* LuSc3Ga2Al2O12 (R3, No. 146), uniaxial strain ∥ [0001]: +1.2%: r2SCANh calculated energy band gap 5.8 eV
* Li2MgSnGe2 (R3m): PBE DOS near E_F (about ±0.2 eV) 0.158 states/eV per atom
* cubic Mg2Sn, at 8 gigapascals: r²SCAN lattice parameter along the a axis 6.462 angstrom, calculated density 4.119 g/cm³, mean nearest-neighbour distance 2.798 angstrom, distance from tin to the closest atom in its first coordination shell 2.798 angstrom, maximum distance from Sn to its first-shell neighbors 2.798 angstrom, dilatation ΔV/V -12.27 %; vs measured: Mg2Sn (Fm-3m) at ambient pressure: a = 6.765 Å (300 K), density = 3.66 g/cm³ (300 K)
* InI, two-dimensional structure: GLLB-SC calculated direct gap E_g,dir 3.529 eV
* Na6CS (Pmmm): LDA (remark: doubtful: it includes the strain energy of another functional's geometry) formation energy from the elements 0.1 eV per atom
* Sc4HfZrO10 (Amm2, No. 38), -1.5% isotropic strain within the (001) plane: PBEsol (remark: doubtful: the differences between the cells may be largely numerical noise or rounding) hole eff. mass (directional harmonic avg.) 1.605 m_0
* SrHg2 (P6/mmm, No. 191): PBEsol V/N 28 A^3/atom; vs measured: volume = 27.13 Å³/atom (diffraction)
* Bi2RuFeO6 (R3, No. 146), -3% isotropic strain within the (11-20) plane: PBEsol DOS near E_F (about ±0.2 eV) 0.600 states/eV per atom, highest spin magnetic moment among all atomic sites 3.540 Bohr magnetons, E_strained − E_unstrained 8.094 meV atom⁻¹, direction-averaged in-plane stress σ_ip (positive for tension) -3.604 GPa
* PtNi3AuZn3 (P-4m2, No. 115), +0.8% isotropic strain within the (100) plane: PET-OMat-S (machine-learned potential) V/N 13 A^3/atom
* PHF2 (P212121), -0.75% biaxial strain in the (001) plane: rev-vdW-DF2 (remark: doubtful) m_e* 0.98 m_0
* InAlN2 (Cm, No. 8), uniaxial strain ∥ [010]: +1.2%: r²SCAN m_e* 0.19 m_0
* NbWTa2Ge8 (Pmmm, No. 47): PBE+rVV10L formation energy from the elements -0.2 eV per atom